DFT results

Q: What does PBEsol give for Ga2Al2P3Sb (space group Amm2)?
A: The formation energy is -0.3 eV atom⁻¹.

Task: estimate the HISS result for CuCl3 (space group C2/m) (ε_[001] = -3.6%, uniaxial).
Answer: largest local magnetic moment (spin contribution) 0.825 Bohr magnetons

Task: estimate the PBEsol result for NbRh2Al (space group P4/mmm).
Answer: frequency of the lowest Γ-point optical mode (negative values denote imaginary frequencies) 134.7 cm-1, phonon contribution to the basal-plane electrical resistivity at room temperature 13.00 μΩ cm, ρ_ph(300 K) along c 10.07 μΩ cm, electron-phonon coupling constant λ 0.563 and electronic mean free path ℓ at room temperature 10.63 nm

Task: estimate the PBEsol result for MgZn3S2Se2 (space group R-3m) (on the lattice of MgCd3S2Se2).
Answer: DOS near E_F (about ±0.2 eV) 0.169 states/eV per atom

Q: What does HSE06 give for NbWCN (space group Pmn2_1) (remark: doubtful: it includes the strain energy of another functional's geometry)?
A: The formation energy is -0.7 eV atom⁻¹.

Task: estimate the PBEsol result for KRhSe2 (space group P-3m1).
Answer: K_0 59 GPa

As measured, unstrained FeCo2Ga (Fm-3m) has a volume of 11.80 Å³/atom (diffraction).
Task: estimate the r2SCAN result for FeCo2Ga (space group Fm-3m) (+2.4% (001) biaxial strain).
Answer: volume per atom 12 Å³ per atom

Task: estimate the rVV10 result for Ti5S2Se6Te2 (space group P3m1) (remark: without LO-TO splitting).
Answer: highest-frequency Γ mode without LO–TO splitting 339 cm-1

Task: estimate the r2SCAN result for BiAlS3 (space group P2_1/m).
Answer: volume per atom 24 Å³ per atom

Q: What does HSE06 give for MoPt2-type VPt2 (space group Immm) (-2.25% (010) biaxial strain)?
A: The calculated band-gap energy is 0.0 eV.

Task: estimate the HSE06 result for AgAu4Sn (space group F-43m).
Answer: DOS near E_F (about ±0.4 eV) 0.406 states/eV per atom and ω_max(Γ) of the simulation cell 214.2 cm-1

Task: estimate the r2SCAN+SOC result for InGaNBi (space group P3m1).
Answer: DOS near E_F (about ±0.2 eV) 0.232 states/eV per atom